Simulation summary

Calculations on HfNb3C2N2 (P-6m2, no. 187) with MACE-MPA-0 (machine-learned potential) yield a cell volume per atom of 11 Å³ per atom.

With DFT (PBEsol), we obtain for Mg2PdZn (P4/mmm) (+1% uniaxial strain along [001], other dimensions held) (remark: doubtful) a mean Fermi speed of 9.464 10⁵ m/s.

With DFT (r2SCAN), we obtain for rorisite (CaFCl) (P4/nmm) a volumetric mass density of 3.049 g/cc, an avg. NN distance r_NN of 2.553 Å, a cell parameter a of 3.878 Å, a unit-cell parameter c of 6.846 Å and an avg. NN distance at the Ca site (4 neighbors) of 2.353 Å. In the lab, CaFCl (P4/nmm) shows a = 3.89, c = 6.81 Å (X-ray diffraction).

Calculations on VCoSi (F-43m, no. 216) with AM05 (remark: doubtful: it includes the strain energy of another functional's geometry) yield an E_form of -0.6 eV per atom.

Calculations on AuCuIn8 (C222) with DFT (PBE) yield a cell volume per atom of 25 Å³ per atom.

With rigid-ion Morse (force field), we obtain for BaSr2Zr3O9 (P4/mmm, no. 123) (remark: without LO-TO splitting) a highest optical phonon frequency at Γ of 879 cm-1.

Calculations on CdCo3O4 (Pm-3m) with revPBE (remark: not the ground state) yield a cell volume per atom of 11 Å³ per atom.

With DFT (PBEsol), we obtain for GaAl2PAs2 (P3m1, no. 156) (under 1.5 GPa pressure) a cell parameter a of 3.936 Å, a unit-cell parameter c of 9.647 Å, a volumetric mass density of 3.907 g/cc, an avg. NN distance r_NN of 2.393 Å, a minimum distance from P to its nearest neighbors of 2.349 Å and a maximum first-shell bond length around phosphorus of 2.386 Å.